{"formula": "trigonal RuRh₇Pt₄", "sg": "P-3m1", "case": "Al_Pt center (site 1 of 2), 25% Al", "xc": "rev-vdW-DF2", "near-Fermi-level density of states (DOS, window half-width ≈ 0.4 eV) [states/eV per atom]": 1.212}
{"formula": "monoclinic SrCa₅O₆", "sg": "C2/m", "xc": "DFT-HSE06", "average bond length from Ca to its 6 closest atoms [Å]": 2.424}
{"formula": "TeO3", "sg": "R-3c", "case": "Lu substituting for Te, 12.5% Lu", "experiment": "undoped TeO3 (VF3-type rhombohedral (phase I, beta-TeO3), R-3c): band gap = 3.25 eV (powder)", "xc": "DFT-HSE06", "theoretical width of the largest electronic gap close to E_F [eV]": 1.756, "theoretical highest occupied to lowest unoccupied eigenvalue gap [eV]": 0.142, "net spin magnetization integrated over the cell [μ_B]": 3, "maximum local spin moment [μ_B]": 0.363}
{"formula": "rhombohedral Pb₃SnO₆ (11-20)", "sg": "R-3", "case": "8.9 Å film", "xc": "DFT-HSE06", "remark": "doubtful: the cells may differ in a second way, such as a distortion that only some of them made, so their differences needn't come from the stated change", "theoretical E_g^dir [eV]": 2.264}
{"formula": "monoclinic Y₃Ru₃Zn₈", "sg": "C2/m", "case": "V_Y⁰ center (12-fold site), 28-atom cell", "xc": "DFT-PBEsol", "near-Fermi-level density of states (DOS, window half-width ≈ 0.4 eV) [states/eV per atom]": 0.631}
{"formula": "β-UCdO₄ (010)", "case": "14.1 Å film", "xc": "CHGNet 0.3.0+D3(BJ) (machine-learned potential)", "surface formation energy [J/m2]": 0.4}
{"formula": "hexagonal Mg₄Zn₃", "sg": "P6₃/m", "xc": "PET-OMat-S (machine-learned potential)", "atomic volume [Å3/atom]": 19}
{"formula": "monoclinic In₂Sb₄S₈ClF", "sg": "Cm", "xc": "rev-vdW-DF2", "ΔH_f [eV atom⁻¹]": -0.7}
{"formula": "Al6PAs5", "sg": "R3", "xc": "PET-OMAD-S+D3(BJ) (machine-learned potential)", "atomic volume [Å3/atom]": 22}
{"formula": "La3Ni2Ge2", "sg": "Immm", "case": "(010) surface, 8.6 Å film", "xc": "DFT-r2SCAN", "surface formation energy [J/m2]": 1.1}
{"formula": "MgYAl", "sg": "P-62m", "case": "(10-10) surface, 12.6 Å film", "xc": "DFT-r2SCAN", "workfunction [eV]": 3.3}
{"formula": "hexagonal MnAuCu₆", "sg": "P-6m2", "xc": "WC", "remark": "not the ground state", "near-Fermi-level density of states (DOS, window half-width ≈ 0.4 eV) [states/eV per atom]": 0.433, "spin polarization around the Fermi energy [%]": -26.06, "maximum local spin moment [μ_B]": 3.811}